First-principles data

- B2 CoAl in Pm-3m: PBEsol (remark: without LO-TO splitting) highest-frequency Γ mode without LO–TO splitting 341 cm-1
- BaAlSiH in #156, under biaxial strain of +2% in the (10-10) plane: PBEsol (remark: without LO-TO splitting) highest-frequency Γ mode without LO–TO splitting 1221 cm-1
- Ga2S3 (gallium sulfide) in #167, under biaxial strain of +3.6% in the (0001) plane: CHGNet 0.3.0 (machine-learned potential) (remark: without LO-TO splitting) highest-frequency Γ mode without LO–TO splitting 336 cm-1 [measured: unstrained Ga2S3 (Cc): highest zone-centre phonon = 411 cm⁻¹ (powder, infrared spectroscopy)]
- hexagonal MnSb: PBEsol (remark: without LO-TO splitting) highest-frequency Γ mode without LO–TO splitting 235 cm-1
- ordered MgSe0.75Te0.25 in #156, uniaxial strain ∥ [1-100]: +1.6%, transverse dimensions constant: PBEsol (remark: without LO-TO splitting) highest-frequency Γ mode without LO–TO splitting 310 cm-1
- CdTiSi2O7 in C2: MACE-MPA-0 (machine-learned potential) (remark: without LO-TO splitting) highest-frequency Γ mode without LO–TO splitting 977 cm-1
- B2 ScRu: PBE (remark: without LO-TO splitting) highest-frequency Γ mode without LO–TO splitting 209 cm-1
- intermetallic FePdNi2 in #123: PET-OMat-S (machine-learned potential) (remark: without LO-TO splitting) highest-frequency Γ mode without LO–TO splitting 253 cm-1